Simulation summary

As measured, unstrained CuAlS2 (I-42d) has a band gap of 3.49 eV (300 K, optical). HISS predicts that chalcopyrite CuAlS2 (I-42d) (+3% uniaxial strain along [001]) has a calculated band gap of 3.74 eV.
Experimentally, unstrained ZnO (hexagonal, P63mc) has a band gap of 3.3 eV. HSE06 gives tetragonal zinc(II) oxide (No. 108) (-4.5% (110) biaxial strain) a calculated band gap of 2.69 eV.
HSE06 gives Ca2Au (I4/mmm) a calculated band gap of 0.00 eV.
CAM-B3LYP gives trigonal Hg4Zn2S3Se3 (No. 156) a calculated band gap of 2.90 eV.
PBEsol gives Zn3HgSe4 (P-43m) a calculated band gap of 0.56 eV.
HSE06 predicts that cubic Ba2AuBi (No. 225) has a calculated band gap of 0.78 eV.
GAM gives hexagonal CaPtGe (No. 194) (remark: doubtful: it relaxed to a cell whose proportions differ from the given one's by over 8%) a calculated band gap of 0.00 eV.
r2SCAN gives rhombohedral Ba2NF (No. 166) (under an applied pressure of 8 GPa) a calculated band gap of 0.90 eV.